{"compound": "Mg4Hf4CuAg3Zn4", "space_group": "P-43m", "method": "r²SCAN", "energy of mixing from MgHfCuZn and MgHfAgZn in the F-43m structure [meV/atom]": -0.818}
{"compound": "TaNbCo", "space_group": "Fmmm", "system": "(110) surface, 6.4 Å film", "method": "r²SCAN", "work function [eV]": 4.22}
{"compound": "LaScZn4", "space_group": "F-43m, #216", "method": "r²SCAN", "lattice constant a [Å]": 7.665}
{"compound": "ScFe4Al8", "space_group": "I4/mmm, #139", "measured": "ordered moment = 1.23 μB (single crystal, for Fe, 8 K, single-crystal neutron diffraction)", "method": "GGA-PBEsol", "density of states within about 0.4 eV of the Fermi level [states/eV per atom]": 0.575, "spin polarisation near the Fermi level [%]": -20.93, "largest spin moment on one atom [μB]": 1.340}
{"compound": "C15 TiCo2", "space_group": "Fd-3m, #227", "method": "MACE-MPA-0 (machine-learned potential)", "formation energy [eV per atom]": -0.31}
{"compound": "Mg2La3In", "space_group": "P4/mmm, #123", "method": "GGA-PBEsol", "bulk modulus [GPa]": 40}
{"compound": "CaPt3B", "space_group": "P-6m2, #187", "system": "neutral N interstitial, 30-atom cell, μi = μi(pure element)", "method": "mBEEF", "remark": "doubtful: it includes the strain energy of another functional's geometry", "formation energy [eV]": 1.89}
{"compound": "CsY2TlSe4(11-20) surface", "space_group": "P-6m2, #187", "system": "thickness t = 4.1 Å", "method": "GGA-PBEsol", "electron affinity [eV]": 2.82}
{"compound": "YSI", "space_group": "Pmmn, #59", "system": "2D sheet, thickness 1 layer", "method": "rVV10", "cleavage energy [J/m²]": 0.26}
{"compound": "NbPd2", "space_group": "Immm, #71", "method": "PET-OMAD-S (machine-learned potential)", "formation energy [eV per atom]": -0.46}
{"compound": "Mo2Ru3Co3", "space_group": "P-6m2, #187", "system": "substitutional Nb impurity at the Mo site (site 2 of 2), substituted fraction x = 1/6", "method": "OFR2", "density of states within about 0.4 eV of the Fermi level [states/eV per atom]": 0.988}
{"compound": "TaMoCN", "space_group": "P-3m1, #164", "system": "neutral O interstitial, 32-atom cell, μi = μi(pure element)", "method": "LDA", "remark": "doubtful: it includes the strain energy of another functional's geometry", "formation energy [eV]": -0.20}
{"compound": "CaMgZn2Al(100) surface", "space_group": "I-4m2, #119", "system": "thickness t = 12.6 Å", "method": "r²SCAN", "density of states within about 0.2 eV of the Fermi level [states/eV per atom]": 0.566}
{"compound": "Fe3N2(001) surface", "space_group": "Pnma, #62", "system": "thickness t = 5.5 Å", "method": "HISS", "remark": "doubtful: this k-mesh is coarse for a metal", "work function [eV]": 4.41}
{"compound": "CaZnO2", "space_group": "Pnma, #62", "system": "neutral Ca-site vacancy, 32-atom cell, μi = μi(pure element)", "method": "SevenNet-l3i5 (machine-learned potential)", "formation energy [eV]": 7.07}
{"compound": "Sr2ScO3F(100) surface", "space_group": "P4/nmm, #129", "system": "thickness t = 8.0 Å", "method": "SOGGA", "electron affinity [eV]": 1.28}
{"compound": "Au2Ag7Ga2(010) surface", "space_group": "C2/m, #12", "system": "thickness t = 8.0 Å", "method": "vdW-DF-C09", "remark": "doubtful: it includes the strain energy of another functional's geometry", "surface energy [J/m²]": 1.58}
{"compound": "YSiTe3", "space_group": "P-31m, #162", "system": "2D sheet, 2L", "method": "HSE06+D3", "electron effective mass [electron masses]": 0.33}
{"compound": "TaV5C6(010) surface", "space_group": "C2/m, #12", "system": "thickness t = 13.3 Å", "method": "HSE", "density of states within about 0.2 eV of the Fermi level [states/eV per atom]": 0.312}
{"compound": "Sc3Se", "space_group": "I-4", "method": "LDA (VWN)", "density of states within about 0.4 eV of the Fermi level [states/eV per atom]": 1.217}
{"compound": "Cu2ZnSnSe4", "space_group": "Fmm2, #42", "measured": "Cu2ZnSnSe4 (I-42m): volume = 22.93 Å³/atom (diffraction)", "method": "r²SCAN", "volume [Å³ per atom]": 23.1}
{"compound": "IrAg2Zn8", "space_group": "Immm, #71", "method": "HSE", "density of states within about 0.4 eV of the Fermi level [states/eV per atom]": 0.212}
{"compound": "Zr3Fe2Au", "space_group": "P4/mmm", "method": "GGA-PBEsol", "density of states within about 0.2 eV of the Fermi level [states/eV per atom]": 0.754, "shear modulus (Hill average) [GPa]": 44.60, "Young's modulus (Hill average) [GPa]": 122.3, "elastic constant C11 [GPa]": 229.3, "elastic constant C12 [GPa]": 98.24, "elastic constant C13 [GPa]": 137.8}
{"compound": "Y3Al(111) surface", "space_group": "Pm-3m, #221", "system": "thickness t = 8.2 Å", "method": "GGA-PBEsol", "surface energy [J/m²]": 1.15}